Formula & Symmetry & Case & Theory & Remark & Result & experiment \\
\hline
Cl3CoCs & No. 221 & kelvin: 1200 & PBEsol+DMFT on the frontier bands at 1200 K, paramagnetic & - & paramagnetic gap from DMFT on the frontier bands 2.6 eV; paramagnetic-state persistent on-site moment (one Cartesian component) from dynamical mean-field theory on the frontier bands 3 Bohr magnetons; instantaneous local moment √⟨m_z²⟩ from DMFT for the frontier bands 2.98 Bohr magnetons & - \\
zircon-type CrO4Tm & - & bands: r2scan, kelvin: 600 & r²SCAN+DMFT on the frontier bands at 600 K, paramagnetic & 4f levels left out; 4f moments left out & paramagnetic gap from DMFT on the frontier bands 2.5 eV; paramagnetic-state persistent on-site moment (one Cartesian component) from dynamical mean-field theory on the frontier bands 1 Bohr magnetons & - \\
K2AgF6 & C2/m & bands: r2scan, kelvin: 600 & r²SCAN+DMFT on the frontier bands at 600 K, paramagnetic & - & paramagnetic gap from DMFT on the frontier bands 4.2 eV; paramagnetic-state persistent on-site moment (one Cartesian component) from dynamical mean-field theory on the frontier bands 1 Bohr magnetons; instantaneous local moment √⟨m_z²⟩ from DMFT for the frontier bands 1 Bohr magnetons & - \\
alpha-AgF2 & Pbca & bands: r2scan, kelvin: 600 & r²SCAN+DMFT on the frontier bands at 600 K, paramagnetic & - & paramagnetic gap from DMFT on the frontier bands 1.8 eV; paramagnetic-state persistent on-site moment (one Cartesian component) from dynamical mean-field theory on the frontier bands 1 Bohr magnetons; instantaneous local moment √⟨m_z²⟩ from DMFT for the frontier bands 0.99 Bohr magnetons & AgF2 (alpha-AgF2, Pbca): band gap = 2.2 eV (ceramic, spectroscopic ellipsometry) \\
low-temperature monoclinic Cr2O8Sr3 & - & bands: r2scan, kelvin: 600 & r²SCAN+DMFT on the frontier bands at 600 K, paramagnetic & - & paramagnetic gap from DMFT on the frontier bands 3.1 eV; paramagnetic-state persistent on-site moment (one Cartesian component) from dynamical mean-field theory on the frontier bands 1 Bohr magnetons & - \\
CoF3OSb & No. 12 & kelvin: 600 & PBEsol+DMFT on the frontier bands at 600 K, paramagnetic & - & paramagnetic gap from DMFT on the frontier bands 4.5 eV; paramagnetic-state persistent on-site moment (one Cartesian component) from dynamical mean-field theory on the frontier bands 3 Bohr magnetons; instantaneous local moment √⟨m_z²⟩ from DMFT for the frontier bands 3 Bohr magnetons & - \\
SrTcO3 & Pm-3m & bands: r2scan, kelvin: 1200 & r²SCAN+DMFT on the frontier bands at 1200 K, paramagnetic & - & paramagnetic gap from DMFT on the frontier bands 1.3 eV; paramagnetic-state persistent on-site moment (one Cartesian component) from dynamical mean-field theory on the frontier bands 2.8 Bohr magnetons; instantaneous local moment √⟨m_z²⟩ from DMFT for the frontier bands 2.87 Bohr magnetons & - \\
Ba2HfNbO6 & No. 225 & bands: r2scan, kelvin: 600 & r²SCAN+DMFT on the frontier bands at 600 K, paramagnetic & - & paramagnetic gap from DMFT on the frontier bands 0.0 eV; paramagnetic-state persistent on-site moment (one Cartesian component) from dynamical mean-field theory on the frontier bands 0.5 Bohr magnetons & - \\
alpha-O4Sr2V & - & kelvin: 600 & PBEsol+DMFT on the frontier bands at 600 K, paramagnetic & - & paramagnetic gap from DMFT on the frontier bands 0.5 eV; paramagnetic-state persistent on-site moment (one Cartesian component) from dynamical mean-field theory on the frontier bands 1 Bohr magnetons; instantaneous local moment √⟨m_z²⟩ from DMFT for the frontier bands 1 Bohr magnetons & O4Sr2V (I4/mmm): band gap = 0.2 eV (film, optical conductivity) \\
BrClCu & No. 8 & kelvin: 600 & PBEsol+DMFT on the frontier bands at 600 K, paramagnetic & - & paramagnetic gap from DMFT on the frontier bands 2.1 eV; paramagnetic-state persistent on-site moment (one Cartesian component) from dynamical mean-field theory on the frontier bands 1 Bohr magnetons; instantaneous local moment √⟨m_z²⟩ from DMFT for the frontier bands 1 Bohr magnetons & - \\
F6NaRh & No. 119 & bands: r2scan, kelvin: 600 & r²SCAN+DMFT on the frontier bands at 600 K, paramagnetic & - & paramagnetic gap from DMFT on the frontier bands 5.0 eV; paramagnetic-state persistent on-site moment (one Cartesian component) from dynamical mean-field theory on the frontier bands 2 Bohr magnetons & - \\
La2NiO4 & I4/mmm & kelvin: 600 & PBEsol+DMFT on the frontier bands at 600 K, paramagnetic & - & paramagnetic gap from DMFT on the frontier bands 2.1 eV; paramagnetic-state persistent on-site moment (one Cartesian component) from dynamical mean-field theory on the frontier bands 2 Bohr magnetons; instantaneous local moment √⟨m_z²⟩ from DMFT for the frontier bands 1.96 Bohr magnetons & La2NiO4 (K2NiF4 type, I4/mmm): band gap = 4.0 eV \\